First-principles data

LaOBr (lanthanum oxybromide) (P4/nmm, #129) by PET-MAD-S 1.6 (machine-learned potential) => volume per atom 21.6 Å³/atom [experimental value: volume = 21.31 Å³/atom (diffraction)]
ScSi<sub>2</sub> (scandium disilicide) (Cmcm, #63) by MS0 => volume per atom 17.0 Å³/atom [experimental value: ScSi2 (P6/mmm): volume = 15.02 Å³/atom (diffraction)]
Mo<sub>2</sub>Si<sub>3</sub>C<sub>5</sub> (R3m, #160), -1.5% uniaxial strain along [0001] by r2SCAN meta-GGA => volume per atom 11.3 Å³/atom
wurtzite InAs (P63mc) by r2SCAN meta-GGA => volume per atom 28.5 Å³/atom [experimental value: InAs (F-43m): volume = 27.79 Å³/atom (diffraction)]
SnSe<sub>2</sub> (tin diselenide) (I4/mmm, #139) by r²SCAN+rVV10 => volume per atom 24.1 Å³/atom [experimental value: SnSe2 (P-3m1): volume = 25.73 Å³/atom (diffraction)]
TiAs (titanium arsenide) (P6<sub>3</sub>/mmc, #194) by PET-MAD-S 1.6 (machine-learned potential) => volume per atom 17.3 Å³/atom
FeB-type titanium monosilicide, +1.6% biaxial strain in the (100) plane by DFT (PBEsol) => volume per atom 14.8 Å³/atom
Pd<sub>2</sub>Cd<sub>5</sub>Au (Cmmm, #65) by r2SCAN meta-GGA => volume per atom 18.2 Å³/atom
In2Al3As5 (I-4m2), at 1 GPa by CAM-B3LYP => volume per atom 24.5 Å³/atom
CsNaLiTaS<sub>4</sub> (I-4, #82), at 1 GPa by r2SCAN meta-GGA => volume per atom 26.8 Å³/atom
Rb<sub>2</sub>AgBr<sub>3</sub>Cl (Amm2, #38) by r2SCAN meta-GGA => volume per atom 36.7 Å³/atom
SnSi<sub>2</sub>Ge<sub>3</sub> (P3m1, #156), -1% biaxial strain in the (0001) plane by GFN1-xTB (tight binding) => volume per atom 24.2 Å³/atom